Simulation summary

Compound & Symmetry & Case & Method & Calculated band gap [eV] & measured \\
\hline
orthorhombic SiP & Cmc21 & on the r2SCAN+rVV10 structure & HSE06 with spin-orbit coupling & 1.9 & band gap 1.71 eV \\
hexagonal Hg3AsS4Cl & #186 & geometry: r2SCAN & CAM-B3LYP & 5.0 & optical gap 2.41 eV (taken as an indirect gap, at room temperature, from a Tauc plot of absorption, on a single crystal) \\
CsCl-type caesium auride & #221 & - & B3LYP & 2.0 & optical gap 2.6 eV (optical absorption) \\
1T-zirconium(IV) selenide & #164 & based on the r²SCAN-rVV10 crystal structure & QSGW & 1.4 & band gap 1.1 eV (1T) \\
triclinic iron(II) pyroborate (Fe2B2O5) & #2 & - & HSEsol & 3.3 & band gap 3.6 eV (absorption edge from diffuse reflectance) \\
CePO4 & P21/c & - & PBE0 & 5.5 & - \\
cubic calcium titanium trioxide & - & - & PBE+D3 & 1.9 & CaTiO3 (perovskite, Pnma): band gap 3.56 eV \\
altaite (lead monotelluride) & - & based on the r²SCAN-rVV10 crystal structure & B3LYP & 1.6 & band gap 0.32 eV (direct) \\